Calculated properties

Q: What does r2SCAN give for the La-Co-Ir-Al compound LaCoIr₂Al₄ [No. 166]?
A: The slope of ln(magnetic moment) vs. ln(volume) is 9.00 and the bulk modulus (K) is 118 GPa.

Task: estimate the r2SCAN result for the yttrium iron palladium carbide Y₂FePdC [No. 123].
Answer: slope of ln(magnetic moment) vs. ln(volume) 1.06 and bulk modulus (K) 106 GPa

Q: What does r2SCAN give for the Y-Sc-Al compound Y₅Sc₄Al₄ [No. 12]?
A: The slope of ln(magnetic moment) vs. ln(volume) is 1.35 and the bulk modulus (K) is 58.3 GPa.

Task: estimate the r2SCAN result for the iron aluminum germanide Fe₂AlGe [No. 123].
Answer: slope of ln(magnetic moment) vs. ln(volume) 2.39 and bulk modulus (K) 115 GPa

Task: estimate the r2SCAN result for D022 Pd₃V.
Answer: slope of ln(magnetic moment) vs. ln(volume) 2.39 and bulk modulus (K) 183 GPa
In the lab, Pd3V (alloy, Fm-3m) shows a bulk modulus of 179.7 GPa (ultrasonic sound velocities at 10 MHz).

Task: estimate the r2SCAN result for the niobium cobalt nitride Nb₄Co₂N [No. 227].
Answer: slope of ln(magnetic moment) vs. ln(volume) 1.20 and bulk modulus (K) 230 GPa

Q: What does r2SCAN give for Ti6CuGa [P4/mmm]?
A: The slope of ln(magnetic moment) vs. ln(volume) is 4.29 and the bulk modulus (K) is 114 GPa.

Task: estimate the r2SCAN result for Sc3Au2In2 [Cmmm].
Answer: slope of ln(magnetic moment) vs. ln(volume) 0.36 and bulk modulus (K) 83.4 GPa